Q: What does GGA-PBEsol give for N substituting for O (5-fold site) in Sr2CuTeO6 in I4/m (3.33% N)?
A: The unit-cell parameter a is 5.433 Å, the length of lattice vector c is 8.482 Å, the mean distance between the dopant and the closest atom is 1.980 Å and the per-atom volume change ΔV/V_0 is 0.038 %.

Q: What does GGA-PBEsol give for gallium replacing indium in In2AlP3 in I-4m2 (1 in 10)?
A: The unit-cell parameter a is 4.037 Å, the length of lattice vector c is 17.11 Å, the average bond length at the dopant site (4 nearest neighbors) is 2.374 Å and the per-atom volume change ΔV/V_0 is -1.524 %.

Q: What does GGA-PBEsol give for ordered CdS0.25Se0.75 in Cm?
A: The unit-cell parameter a is 15.72 Å, the lattice constant b is 4.258 Å, the length of lattice vector c is 7.370 Å, the mass density is 5.476 g/cc, the average distance from each atom to its closest neighbor is 2.580 Å and the conventional unit cell angle β is 118.0 degrees.

Q: What does GGA-PBEsol give for nitrogen replacing oxygen (next to 1 Ge and 2 Si) in ordered Ge0.5Si0.5O2 in Cmmm (under +1% of biaxial strain in the (001) plane ({001} on the underlying tetragonal axes), 12.5% N)?
A: The unit-cell parameter a is 6.145 Å, the lattice constant b is 6.202 Å, the length of lattice vector c is 2.808 Å, the average bond length at the dopant site (3 nearest neighbors) is 1.877 Å and the per-atom volume change ΔV/V_0 is 1.037 %.

Q: What does GGA-PBEsol give for zirconium replacing tantalum in TiTaC2 in R-3m (1 in 8)?
A: The unit-cell parameter a is 3.108 Å, the length of lattice vector c is 30.26 Å, the average bond length at the dopant site (6 nearest neighbors) is 2.252 Å and the per-atom volume change ΔV/V_0 is 0.917 %.

Q: What does r²SCAN give for niobium replacing zirconium (site 2 of 3) in Zr2TiN3 in P2/m (25% Nb)?
A: The unit-cell parameter a is 5.454 Å, the lattice constant b is 3.150 Å, the length of lattice vector c is 7.735 Å, the average bond length at the dopant site (6 nearest neighbors) is 2.225 Å and the per-atom volume change ΔV/V_0 is -2.124 %.

Task: estimate the rev-vdW-DF2 result for bismuth replacing zinc in ZnSiPAs in R3m (1 in 7).
Answer: unit-cell parameter a 3.921 Å, length of lattice vector c 19.38 Å, average bond length at the dopant site (4 nearest neighbors) 2.747 Å and per-atom volume change ΔV/V_0 4.080 %

Q: What does r²SCAN give for L12 TiNi3?
A: The unit-cell parameter a is 3.574 Å, the mass density is 8.145 g/cc, the average distance from each atom to its closest neighbor is 2.527 Å and the shortest nearest-neighbor distance is 2.527 Å.

Task: estimate the GGA-PBE result for KCaCO3F in P-6m2.
Answer: unit-cell parameter a 5.160 Å and length of lattice vector c 4.503 Å
Experiment gives it a = 5.101, c = 4.455 Å (295 K, diffraction).

Q: What does GGA-PBEsol give for tin replacing tantalum in TiTaSi4 in C2 (1 in 5)?
A: The unit-cell parameter a is 3.569 Å, the lattice constant b is 13.83 Å, the length of lattice vector c is 3.588 Å, the average bond length at the dopant site (10 nearest neighbors) is 2.805 Å and the per-atom volume change ΔV/V_0 is 3.447 %.

Q: What does GGA-PBEsol give for strontium subnitride in R-3m?
A: The unit-cell parameter a is 3.798 Å and the length of lattice vector c is 20.70 Å.
Experimentally, Sr2N (R-3m) has a = 3.857, c = 20.696 Å (anti-CdCl2 type, neutron powder diffraction).

Q: What does r²SCAN give for ordered Zr0.5Ti0.5N in R-3m?
A: The unit-cell parameter a is 3.132 Å and the length of lattice vector c is 15.28 Å.

Q: What does r²SCAN give for CuAu-ordered Al0.5Ga0.5As in P-4m2?
A: The unit-cell parameter a is 4.019 Å and the length of lattice vector c is 5.677 Å.

Task: estimate the r²SCAN result for gallium replacing germanium in ordered Si0.875Ge0.125 in R3 (1 in 4).
Answer: unit-cell parameter a 9.457 Å, length of lattice vector c 5.755 Å, average bond length at the dopant site (4 nearest neighbors) 2.426 Å and per-atom volume change ΔV/V_0 -0.130 %

Task: estimate the LDA result for stannous fluoride in P2_12_12_1 (remark: doubtful).
Answer: unit-cell parameter a 4.501 Å
In the lab, it shows a = 4.989, b = 5.139, c = 8.478 Å (powder, diffraction, on the paper's own axes).

Q: What does r²SCAN give for lithium replacing magnesium (site 4 of 4) in magnesium sulfide in P6_3mc (1 in 24)?
A: The unit-cell parameter a is 4.002 Å, the length of lattice vector c is 26.15 Å, the average bond length at the dopant site (4 nearest neighbors) is 2.461 Å and the per-atom volume change ΔV/V_0 is -0.097 %.

Task: estimate the GGA-PBE result for sodium replacing hafnium in HfZr2N3 in P-3m1 (12.5% Na).
Answer: unit-cell parameter a 3.235 Å, length of lattice vector c 15.88 Å, average bond length at the dopant site (6 nearest neighbors) 2.353 Å and per-atom volume change ΔV/V_0 0.086 %

Q: What does PBE+D3(BJ) give for tellurium replacing bromine in RuIrBr6 in P-31m (1 in 18)?
A: The unit-cell parameter a is 6.436 Å, the length of lattice vector c is 5.920 Å, the average bond length at the dopant site (2 nearest neighbors) is 2.555 Å and the per-atom volume change ΔV/V_0 is -0.451 %.

Q: What does GGA-PBE give for indium replacing zinc in zinc gallium selenide in I-4 (under +3% of biaxial strain in the (001) plane, 1 in 5)?
A: The unit-cell parameter a is 5.799 Å, the length of lattice vector c is 10.89 Å, the average bond length at the dopant site (4 nearest neighbors) is 2.726 Å and the per-atom volume change ΔV/V_0 is 1.303 %.

Task: estimate the PBE+D3(BJ) result for BiSbSe3 in Cm.
Answer: unit-cell parameter a 7.077 Å, lattice constant b 4.084 Å, length of lattice vector c 9.699 Å, mass density 6.933 g/cc, average distance from each atom to its closest neighbor 2.864 Å and average nearest-neighbor distance around Se (CN = 3) 2.886 Å

Q: What does PBE+D3(BJ) give for indium replacing zirconium in zirconium diselenide in P-3m1 (under +1% of biaxial strain in the (0001) plane, 25% In)?
A: The unit-cell parameter a is 3.776 Å, the length of lattice vector c is 5.945 Å, the average bond length at the dopant site (6 nearest neighbors) is 2.761 Å and the per-atom volume change ΔV/V_0 is -1.126 %.

Q: What does r²SCAN give for tin replacing hafnium in HfMoCN in P3m1 (1 in 9)?
A: The unit-cell parameter a is 2.992 Å, the length of lattice vector c is 5.804 Å, the average bond length at the dopant site (6 nearest neighbors) is 2.445 Å and the per-atom volume change ΔV/V_0 is 0.846 %.

Q: What does LDA give for YIn3N4 in Pm-3m?
A: The unit-cell parameter a is 4.672 Å.

Q: What does GGA-PBEsol give for PtCu5 in P-3m1?
A: The unit-cell parameter a is 2.602 Å and the length of lattice vector c is 12.41 Å.

Task: estimate the LDA result for C substituting for B in GdCo3B2 in P6/mmm (16.7% C).
Answer: unit-cell parameter a 4.913 Å, length of lattice vector c 2.929 Å, average bond length at the dopant site (6 nearest neighbors) 1.968 Å and per-atom volume change ΔV/V_0 -0.903 %

Q: What does GGA-PBE give for lead replacing indium in cubic indium nitride (1 in 16)?
A: The unit-cell parameter a is 5.055 Å, the average bond length at the dopant site (4 nearest neighbors) is 2.240 Å and the per-atom volume change ΔV/V_0 is 1.311 %.

Task: estimate the GGA-PBEsol result for PbSiGe2 in R3m.
Answer: unit-cell parameter a 4.167 Å, length of lattice vector c 20.78 Å, mass density 6.065 g/cc, average distance from each atom to its closest neighbor 2.485 Å and shortest nearest-neighbor distance 2.392 Å

Task: estimate the GGA-PBEsol result for antimony replacing zinc in ZnCo2S4 in I4_1/amd (1 in 4).
Answer: unit-cell parameter a 6.803 Å, length of lattice vector c 9.586 Å, average bond length at the dopant site (4 nearest neighbors) 2.523 Å and per-atom volume change ΔV/V_0 3.920 %

Task: estimate the GGA-PBE result for Sn substituting for Sc in ScGaO3 in R-3 (1 in 8).
Answer: unit-cell parameter a 5.246 Å, length of lattice vector c 14.07 Å, average bond length at the dopant site (6 nearest neighbors) 2.256 Å and per-atom volume change ΔV/V_0 1.455 %

Task: estimate the GGA-PBEsol result for cubic antiperovskite Ca3SnO.
Answer: unit-cell parameter a 4.779 Å, mass density 3.878 g/cc, average distance from each atom to its closest neighbor 2.588 Å and average nearest-neighbor distance around Sn (CN = 12) 3.380 Å
In the lab, Ca3SnO (Pm-3m) shows a = 4.827 Å (single crystal, 295 K, single-crystal X-ray diffraction).

Task: estimate the GGA-PBEsol result for iron replacing gallium in gallium arsenide in P3m1 (1 in 18).
Answer: unit-cell parameter a 4.002 Å, length of lattice vector c 6.595 Å, average bond length at the dopant site (4 nearest neighbors) 2.368 Å and per-atom volume change ΔV/V_0 -0.566 %

Q: What does LDA give for PtPdSi2 in Pmn2_1?
A: The unit-cell parameter a is 3.515 Å, the lattice constant b is 5.557 Å and the length of lattice vector c is 5.962 Å.